DFT results

Calculations on Mo2PdSi3 (Amm2) with HSE yield an average volume per atom of 14 A^3/atom. Calculations on BiPtMgLi (No. 216) with r²SCAN yield a density of states within about 0.2 eV of the Fermi energy of 0.166 states/eV per atom, an average v_F of 7.023 10⁵ m/s, a Hill-averaged shear modulus G_H of 20.65 GPa, a VRH Young's modulus of 57.19 GPa, a C11 of 95.85 GPa and a C12 of 75.83 GPa. Calculations on AuPtRhSc (No. 47) with HSE yield an average volume per atom of 16 A^3/atom. With HISS, we obtain for MoLa3O6 (No. 148) (remark: not the ground state) an average volume per atom of 16 A^3/atom. Calculations on AlB2-type HfB2 (No. 191) with r²SCAN yield an average volume per atom of 10 A^3/atom. In experiments on it, the volume is 9.90 Å³/atom (diffraction). Calculations on Ti2ZrN3 (No. 155) with r²SCAN yield an average volume per atom of 10 A^3/atom. With mTASK, we obtain for Zn3CdSe3Te (No. 160) an electron effective mass of 0.16 m_0. Calculations on AlCo3Mn2 (No. 65) with r2SCAN+rVV10 yield an average volume per atom of 11 A^3/atom. Calculations on GaZnRbBr6 (No. 149) with GGA-PBEsol yield a Hill-averaged shear modulus G_H of 6.90 GPa, a VRH Young's modulus of 18.21 GPa, a C11 of 36.11 GPa, a C12 of 16.32 GPa and a C13 of 10.21 GPa. Calculations on BaCa2SeO6 (R-3) with r²SCAN yield a maximum zone-centre vibrational frequency of the computational cell of 689.4 cm-1 and a mixing enthalpy with respect to R-3 Ba3SeO6 and R-3 Ca3SeO6 of 105.6 meV per atom. Calculations on δ-WN with GGA-PBEsol yield a C33 of 747.4 GPa, a C44 of 121.5 GPa, a Voigt-Reuss-Hill Poisson ratio ν_VRH of 0.312, an aggregate compressional wave velocity V_P of 6.287 km s⁻¹, a polycrystalline shear wave velocity of 3.288 km s⁻¹ and a Debye temperature Θ_D from the average sound velocity of 507.0 K. Calculations on PdSi2 (No. 58) with HSE yield a density of states within about 0.2 eV of the Fermi energy of 0.258 states/eV per atom.